{"compound": "Hg3Cd2SSe4", "space_group": "R3m", "method": "r²SCAN", "remark": "without LO-TO splitting", "highest-frequency Γ mode without LO–TO splitting [cm⁻¹]": 251}
{"compound": "HfTe2", "space_group": "C2/m", "method": "r²SCAN+D3(BJ)", "theoretical E_gap [eV]": 0.00}
{"compound": "SrZn2O3 (strontium zinc oxide)", "space_group": "Immm", "system": "(001)-plane biaxial strain: -1.5%", "method": "RS-DDH", "theoretical minimum direct band gap [eV]": 4.140}
{"compound": "Ti2Ru intermetallic", "space_group": "I4/mmm", "method": "PET-OMAD-S (machine-learned potential)", "energy difference ΔE with respect to the P4/mmm phase [meV/atom]": -19.37}
{"compound": "Pd2AgCu3 intermetallic", "space_group": "P4/mmm", "method": "GGA-PBEsol", "in-plane ρλ product [10⁻¹⁶ Ω m²]": 12.71, "c-axis resistivity scaling figure of merit (ρ0λ) [10⁻¹⁶ Ω m²]": 13.90, "isotropic Poisson ratio (VRH)": 0.371}
{"compound": "HfWC", "space_group": "P31m", "method": "r²SCAN+SOC", "cell volume per atom [Å³ per atom]": 13.9}
{"compound": "SrPtZn intermetallic", "space_group": "P4/nmm", "method": "GGA-PBEsol", "ΔEf [eV per atom]": -0.64}
{"compound": "TaRh2Al intermetallic", "space_group": "P4/mmm", "method": "GGA-PBEsol", "mean density of states in a window of roughly ±0.2 eV centred on EF [states/eV per atom]": 0.495, "average electron speed at the Fermi level [10⁵ m/s]": 6.023, "modulus of rigidity (Hill average) [GPa]": 117.6, "aggregate Young's modulus Y (VRH) [GPa]": 302.8, "elastic stiffness constant C11 [GPa]": 415.2, "elastic stiffness constant C12 [GPa]": 127.9}
{"compound": "rock-salt ZrN", "method": "LAK", "cell volume per atom [Å³ per atom]": 12.4, "experiment": "volume 11.99 Å³/atom (diffraction)"}
{"compound": "Al3Ga5Sb4As4", "space_group": "Amm2", "system": "-1.5% axial strain in the [100] direction", "method": "r²SCAN", "cell volume per atom [Å³ per atom]": 25.6}
{"compound": "Sc6SiGeC2", "space_group": "Fm-3m", "method": "HSE03", "cell volume per atom [Å³ per atom]": 17.3}
{"compound": "MgCdZn2S3Se", "space_group": "Cm", "method": "revTPSS", "remark": "doubtful: it includes the strain energy of another functional's geometry", "ΔEf [eV per atom]": -0.83}
{"compound": "Be4CdS2Se3", "space_group": "R3m", "method": "r²SCAN", "cell volume per atom [Å³ per atom]": 18.1}
{"compound": "Y3SbSe2", "space_group": "Immm", "method": "r²SCAN", "minimum optical phonon frequency ω_min at the Γ point (imaginary modes negative) [cm⁻¹]": 70.46}
{"compound": "Hf2CN", "space_group": "P4/nmm", "method": "LDA", "mean density of states in a window of roughly ±0.2 eV centred on EF [states/eV per atom]": 0.196}
{"compound": "BaZnO2 (barium zinc oxide)", "space_group": "Cmcm", "method": "DD-RSH-CAM", "theoretical E_gap [eV]": 5.08}